Simulation summary

crystal  symmetry  system  method  remark  result  experiment
ScGaO3  R-3  -  LDA  -  K0 217 GPa  -
Mn2STe  P3m1  -  PBEsol  not the ground state; without LO-TO splitting  highest optical phonon frequency at Γ 294 cm^-1  -
AgCrZrS4  P2/m  -  PBEsol  -  enthalpy of formation -0.9 eV/atom  -
Cu2In2S3Se  C2  uniaxial strain ∥ [010]: +1%  r2SCANh+D4  -  computed electronic band gap 0.9 eV  CuInS1.5Se0.5 (alloy, I-42d): band gap 1.3 eV (film, spray pyrolysis)
NiAgAl2  R3m  -3% isotropic strain within the (0001) plane  PBEsol  -  cell volume per atom 14 Å³ per atom  -
Al4HfTiO10  Amm2  -2.4% isotropic strain within the (001) plane  LAK  -  me* 4.85 mₑ  -
ScGa2AlN4  Pm  -  PBEsol  -  me* 0.25 mₑ  -
Ti2CTe2  I4/mmm  -  LDA  -  mean density of states in a window of roughly ±0.2 eV centred on EF 0.964 states/eV per atom; Voigt–Reuss–Hill shear modulus 30.73 GPa; Hill Young's modulus EH 78.45 GPa; elastic modulus C11 197.9 GPa; elastic modulus C12 61.36 GPa; elastic modulus C13 22.93 GPa  -
IrAl5Cu  P-6m2  -  SevenNet-0 (machine-learned potential)  -  K0 119 GPa  -
WMoO6  P4/nmm  +1% biaxial strain in the (001) plane  r²SCAN  -  strain along the (001) plane normal -0.994 %  -
GeO2  Fm-3m  at 6 GPa  PET-OMAD-S (machine-learned potential)  -  cell volume per atom 9 Å³ per atom  GeO2 (P42/mnm) at ambient pressure: volume 9.21 Å³/atom (diffraction)
InTe  P63/mmc  -  PET-OMAD-S+D3(BJ) (machine-learned potential)  -  cell volume per atom 33 Å³ per atom  InTe (Fm-3m): volume 29.22 Å³/atom (diffraction)
FeV2NbO8  C2/m  -  PBE  not the ground state  cell volume per atom 11 Å³ per atom  -
NbVN2  P3m1  -  PET-OMat-S (machine-learned potential)  -  elastic modulus C44 29.47 GPa; Poisson's ratio νH in the Hill approximation 0.433; polycrystalline longitudinal elastic wave velocity vl 6.618 km/s; transverse elastic wave velocity in the polycrystal 2.270 km/s; θD from elastic constants 333.9 K  -
zinc-blende BeSe  -  -  GW (G₀W₀@LDA)  -  computed electronic band gap 3.5 eV  band gap 4.2 eV
CoIr  P-3m1  -  LDA (VWN)  -  mean density of states in a window of roughly ±0.2 eV centred on EF 1.006 states/eV per atom; mean carrier speed at the Fermi energy 3.828 10⁵ m/s; near-EF spin polarization 1.84 %; highest spin magnetic moment among all atomic sites 1.546 μ_B  -